Calculated properties

Compound, Space group, Theory, Remark, ΔEf [eV per atom], experimental value
tetragonal Bi2Pd, -, PET-OMAD-S (machine-learned potential), doubtful: it includes the strain energy of another functional's geometry, -0.23, -
monoclinic La2YScO6, Pm, DFT (r2SCAN), doubtful: it includes the strain energy of another functional's geometry, -3.75, -
monoclinic Ge6TeS2Se3, Cm, PET-OMAD-S (machine-learned potential), -, -0.17, -
neighborite (NaMgF3), -, DFT (r2SCAN), -, -3.51, formation enthalpy -1716 kJ/mol (298 K)
monoclinic LuScGaAlO6, Cm, WC, doubtful: it includes the strain energy of another functional's geometry, -2.99, -
monoclinic ordered In0.2Ga0.8P0.2As0.8, Cm, SevenNet-l3i5+D3(BJ) (machine-learned potential), -, -0.30, -
LaFe2P2, I4/mmm, DFT-PBEsol, -, -1.09, -
trigonal La3Ti2AlO9, P-3m1, DFT-PBE, -, -3.21, -
orthorhombic Ti2N2O, Cmc21, DFT-PBE, doubtful, -1.80, -
tetragonal SnTi3Te8, P-4, DFT (r2SCAN), doubtful: it includes the strain energy of another functional's geometry, -0.44, -
orthorhombic Ir2NiCuAl8, C222, DFT-PBE, -, -0.49, -
orthorhombic ordered PtGe0.5Si0.5, Pmc21, DFT-PBE, -, -0.51, -
tetragonal Sr2InTaO6, P4/mmm, DFT (r2SCAN), -, -2.91, -
tetragonal ordered AlP0.75As0.25, I-42m, DFT (r2SCAN), -, -0.72, -
trigonal B6NP2As3, P3m1, MACE-MPA-0 (machine-learned potential), -, -0.04, -
trigonal B6Sb5N, P31m, DFT-PBE, -, 0.41, -